DFT results

Ag6 Al2 Ni1 (001) surface in #139
functional: the study of adsorption in HSE06 (starting from r²SCAN's structures)
adsorption energy of O by HSE06: 1.25 eV

Ti8NbSi15O47N in P1
functional: r2SCAN
magnetic moment: 0.00 μB/atom

Cd1 Hg1 S1 Te1 in #160
functional: HSE06+D3
volume: 28.9 Å³/atom

LuScO2 in R-3m
functional: r2SCAN
shear modulus: 60 GPa
Young's modulus: 157 GPa

Ga1 Nb1 O48 Si22 in #5
functional: HSE06
computed band gap with spin-orbit coupling: 4.91 eV

Cu9 Ga2 Ir1 Pt4 (041) surface in #65
functional: r2SCAN
remark: on (041), C next to Ir, H to Cu and Ir
energy of CH4's fragments side by side in r2SCAN: -0.32 eV

CsSr3Zn3Si20 in P42/mmc, (221) surface
functional: r2SCAN
remark: perhaps lowered by a distortion
surface energy: 0.94 J/m2

Ag1 As1 Br5 Ca2 Y1 in #164
functional: HSE06
computed band gap: 2.29 eV

In14 Mg1 O24 Tc1 in #2
functional: HSE06
computed least direct gap: 2.26 eV

O2 Sr1 in #15
functional: r2SCAN
formation energy: -2.10 eV/atom
observed: O2 Sr1 (I4/mmm): formation enthalpy = -633.6 kJ/mol (298 K, Kubaschewski thermochemical tables)

Au2 Co1 Fe6 in #129
functional: r2SCAN
remark: the magnetic order is undecided
largest atomic moment: 3.11 μB
magnetisation: 1.82 T
size of the spin polarisation at Fermi level: 33 %
lead of parallel spins over the best other order: 1 meV per magnetic atom

Ag2 Te4 W1 in #121, interstitial hydrogen (Hᵢ)
functional: the study of a defect (r²SCAN+rVV10, against HSE06's band edges)
defect's formation energy in mid-gap, under the growth that favours it: 1.62 eV